r²SCAN+rVV10 run on cesium lithium oxide (CsLiO2) in Cmme finished: energy of formation = -1.37 eV/atom
effective-mass theory with HSE06 parameters and dopant level, in ionisation statistics run on GaP with 1×10¹⁷ cm⁻³ Zn at +0.19% strain finished: freeze-out temperature = 180 K
the study of adsorption in BEEF-vdW (on RPBE's structures) run on Ti3As2S6 in R-3m, (0001) surface finished: spread of the adsorption energy of H over BEEF-vdW's ensemble = 0.10 eV
r²SCAN+rVV10 run on matlockite-type BaBrF finished: volume = 24.9 Å³/atom; vs expt.: volume 25.20 Å³/atom (diffraction)